Computed values

formula; symmetry; case; functional; remark; result; experiment
Sc3GaO6; R3; -; HSE06; -; "computed smallest direct gap 6.279 eV; median energy of the optical transitions 9.943 eV"; -
RuAl₅; P4/mmm; -; r²SCAN; -; volume 15.2 Å³/atom; -
HfMoSn₂Se₈; C2/m; -; r²SCAN+rVV10; -; net moment 0.16 μB/atom; -
CoAg₆Al; P4/mmm; -; EAM (force field); not the ground state; "elastic constant C44 54.94 GPa; highest zone-centre vibration of the computed cell 237.2 cm⁻¹; Poisson's ratio (Hill average) 0.345; longitudinal speed of sound in a polycrystal 4.168 km/s; transverse speed of sound in a polycrystal 2.025 km/s; elastic Debye temperature 267.5 K"; -
HfZr₄Zn; P4/mmm; +0.75% biaxial strain in the (100) plane; PBEsol; -; "density of states within about 0.2 eV of the Fermi level 1.206 states/eV per atom; energy relative to the unstrained cell 0.959 meV/atom; mean in-plane stress, positive in tension 1.152 GPa"; -
super-tetragonal bismuth iron oxide; -; +1.5% uniaxial strain along [100]; SCAN; -; largest spin moment on one atom 3.946 μB; unstrained BiFeO3 (rhombohedrally distorted perovskite, R3c): ordered moment = 4.11 μB (single crystal, for Fe)
Fe2Pt5Ni3; C2/m; -; MACE-MPA-0 (machine-learned potential); without LO-TO splitting; top optical phonon 207 cm-1; -
Fe3Ir4; I4/mmm; -; r²SCAN; -; "density of states within about 0.2 eV of the Fermi level 0.868 states/eV per atom; spin polarisation near the Fermi level -6.09 %; largest spin moment on one atom 2.883 μB"; -
FeRh₄ZnCd₂; P4/mmm; -; HSE12; not the ground state; net moment 0.67 μB/atom; -
CrV3P4; Pm; -; r²SCAN; -; volume 13.0 Å³/atom; -
C₂₈H₂₄N₂O₄Se₄; P1̄; -; r²SCAN+rVV10; -; energy of formation -0.13 eV/atom; -
SrCd₂Cl₆; C2/m; -; PBEsol; -; energy of formation -1.55 eV/atom; -
SbS; P6₃/mmc; -; HSE06; -; "density of states within about 0.2 eV of the Fermi level 0.410 states/eV per atom; mean Fermi velocity 9.673 10⁵ m/s"; -
CuCd2ScTe4; I-42m; -; LDA; -; mean electron mass 0.49 m_e; -
Mn₃Fe₂Ni; P3m1; -; r²SCAN; -; "transverse speed of sound in a polycrystal 2.356 km/s; elastic Debye temperature 332.4 K"; -
SnZnSSe; P3m1; -; TASK; -; hole mass (harmonic mean over directions) 0.510 m_e; -
TaNi₃; Pmmn; -0.5% biaxial strain in the (001) plane; r²SCAN; -; "density of states within about 0.2 eV of the Fermi level 0.582 states/eV per atom; energy relative to the unstrained cell 0.800 meV/atom; mean in-plane stress, positive in tension -2.018 GPa"; -
Ag2CdSiTe4; Aem2; -; PBEsol; doubtful: it relaxed to a cell whose proportions differ from the given one's by over 8%; energy of formation -0.06 eV/atom; -
Rh2I5Br; Cm; -; r²SCAN; doubtful: it includes the strain energy of another functional's geometry; energy of formation -0.57 eV/atom; -
ScAlN2; C2/m; on the lattice of GaAlN2; r²SCAN; -; hole mass (harmonic mean over directions) 0.431 m_e; -
HgZnO2; R-3m; -2.4% biaxial strain in the (10-10) plane; SCAN; doubtful: a label or description may not fit the structure that was computed; mean electron mass 0.42 m_e; -
RhCo₃Ni₂; Amm2; -; PBEsol; without LO-TO splitting; top optical phonon 299 cm-1; -
Sb₂Al₃PAs₄; Imm2; -; LAK; -; density of states within about 0.2 eV of the Fermi level 0.326 states/eV per atom; -
ordered Zn₀.₅Cd₀.₅Sn₂O₃; Pm; -; MACE-MPA-0 (machine-learned potential); -; energy of formation -1.30 eV/atom; -